First-principles data

Be₂P₂O₇ [C2] was studied in r2SCAN+rVV10, where its average volume per atom equals 11.6 Å3/atom.
Within vdW-DF3-opt2, SrSnS₂ [Pm] is found to have an average volume per atom of 26.2 Å3/atom.
Ba2CaF6 [I4/mmm] was studied in DFT-r2SCAN, where its average volume per atom equals 17.6 Å3/atom.
BiPtI [P3̄m1] (without spin polarization) was studied in r2SCAN+D4, where its average volume per atom equals 29.0 Å3/atom.
Zr₃GeO₇ [R3m] was studied in DFT-r2SCAN, where its average volume per atom equals 11.7 Å3/atom.
Within DFT-r2SCAN, Th₂SiN₄ [Fddd] is found to have an average volume per atom of 15.0 Å3/atom.
Within DFT-r2SCAN, Ag₃O₄ [Cmmm] is found to have an average volume per atom of 13.2 Å3/atom. In the lab, Ag3O4 (P21/c) shows a volume of 12.84 Å³/atom (diffraction).
Within r2SCAN+rVV10, Sr3H3I2Br [P4/nmm] is found to have an average volume per atom of 24.5 Å3/atom.